{"compound": "ScNO4", "space_group": "I4_1/amd", "method": "PBEsol", "formation energy from the elements [eV per atom]": -1.49}
{"compound": "PdPt3Si4", "space_group": "Amm2", "system": "uniaxial [010] strain of +1%", "method": "PBEsol", "remark": "doubtful", "density of states within about 0.2 eV of the Fermi energy [states/eV per atom]": 0.138}
{"compound": "Sr2Pd2In", "space_group": "C2/c", "system": "-0.8% uniaxial strain along [001]", "method": "r²SCAN", "density of states within about 0.2 eV of the Fermi energy [states/eV per atom]": 0.369}
{"compound": "FeGa", "space_group": "Pm-3m", "method": "MACE-MPA-0 (machine-learned potential)", "formation energy from the elements [eV per atom]": -0.06}
{"compound": "SnBi2Te4", "system": "two-dimensional (2D) nanosheet", "method": "LDA", "electron affinity [eV]": 4.47}
{"compound": "Ti4CrFe2Ni", "space_group": "R3m", "method": "SevenNet-0 (machine-learned potential)", "formation energy from the elements [eV per atom]": -0.40}
{"compound": "SrAgNiAs2", "space_group": "I-4m2", "system": "biaxial ε_∥ = +2%, (001) plane", "method": "MACE-MPA-0 (machine-learned potential)", "remark": "without LO-TO splitting", "top zone-centre optical mode [1/cm]": 179}
{"compound": "Ga2Al5As5Sb2", "space_group": "R3m", "method": "r²SCAN+SOC", "volume per atom [Å3/atom]": 24.5}
{"compound": "Tl2As2SnS6", "space_group": "P-3", "method": "PBEsol", "calculated lowest direct bandgap [eV]": 1.147, "lab value": "band gap 1.68 eV (powder, diffuse reflectance)"}
{"compound": "YPd2Sb2", "space_group": "P4/nmm", "method": "r²SCAN", "volume per atom [Å3/atom]": 22.1}
{"compound": "rocksalt NaH", "method": "PBE", "static dielectric constant": 9.8}
{"compound": "FeCu2", "space_group": "Fm-3m", "method": "PBE", "net magnetization [μB per atom]": 0.97}
{"compound": "Cu2AlGaSe4", "space_group": "P-3m1", "method": "PBE", "formation energy from the elements [eV per atom]": -0.36}
{"compound": "GaAl2NAs2", "space_group": "P3m1", "method": "PBE", "single-crystal elastic constant C44 [GPa]": 35.56, "Poisson's ratio (Voigt–Reuss–Hill average)": 0.327, "empirical-model Hv [GPa]": 4.764, "aggregate compressional wave velocity V_P [km s⁻¹]": 5.414, "speed of sound (shear waves, polycrystal) [km s⁻¹]": 2.745, "elastic Debye temperature θ_D [K]": 343.3}
{"compound": "Ba2CeCu3O7", "space_group": "Pmmm", "method": "LAK", "density of states within about 0.4 eV of the Fermi energy [states/eV per atom]": 0.270}
{"compound": "InSbTe3", "space_group": "R3m", "method": "LDA", "remark": "doubtful", "density of states within about 0.2 eV of the Fermi energy [states/eV per atom]": 0.203}
{"compound": "In3GaAl2Sb6", "space_group": "P-4m2", "method": "PBEsol", "remark": "doubtful: the gap is so narrow that the bands may be inverted", "hole conductivity effective mass (directional harmonic mean) [m0]": 0.051}
{"compound": "VSe2", "system": "sheet, +2.4% biaxial strain in its plane", "method": "PBEsol", "remark": "not the ground state", "E_vac − E_F [eV]": 5.09}
{"compound": "cubic InAs", "space_group": "F-43m", "system": "biaxial ε_∥ = +1.5%, (110) plane", "method": "PBE", "E(ε) − E(0) [meV per atom]": 3.441, "mean in-plane stress (negative in compression) [GPa]": 1.421}
{"compound": "In3GaAl2N6", "space_group": "P3m1", "system": "+2.4% biaxial strain in the (11-20) plane, other dimensions held", "method": "PET-OMat-S (machine-learned potential)", "E(ε) − E(0) [meV per atom]": 16.29, "mean in-plane stress (negative in compression) [GPa]": 7.673}
{"compound": "ordered PtS0.5Se1.5", "space_group": "P3m1", "method": "LDA", "volume per atom [Å3/atom]": 18.5}
{"compound": "TiMoH", "space_group": "Cm", "system": "uniaxial [001] strain of -3%", "method": "WC", "density of states within about 0.2 eV of the Fermi energy [states/eV per atom]": 0.709, "average band velocity magnitude at E_F [10⁵ m/s]": 3.600}
{"compound": "CoSnH3", "space_group": "Cmcm", "system": "+3% uniaxial strain along [001]", "method": "LDA", "density of states within about 0.2 eV of the Fermi energy [states/eV per atom]": 0.337, "E(ε) − E(0) [meV per atom]": 2.490, "σ (uniaxial, tension positive) [GPa]": 2.786}
{"compound": "PdNi3Ag2Sn2", "space_group": "Pm", "method": "PBEsol", "density of states within about 0.2 eV of the Fermi energy [states/eV per atom]": 0.601}